Within r²SCAN+SOC, the MgScPt(101̄0) surface [P6̄2m] (6.1 Å thin film) is found to have a density of states within about 0.2 eV of the Fermi level of 0.697 states/eV per atom.
Within HSE06, YCuSTe [R3̄m] is found to have a calculated widest gap near the Fermi level of 1.984 eV and a calculated gap between filled and empty levels of 1.984 eV.
Within HSE06, the (10-10) surface of LaPtPdIn [P63mc] (12.0 Å film) (remark: doubtful: it includes the strain energy of another functional's geometry) is found to have a surface energy of 1.36 J/m².
α-V₂O₅ [Pmmn] was studied in HSEsol, where its calculated widest gap near the Fermi level equals 3.598 eV and its calculated gap between filled and empty levels equals 3.598 eV. When V2O5 (Pmmn) is measured, the optical gap is 2.3 eV (orthorhombic layered (Pmmn), single crystal, 300 K, transmission EELS).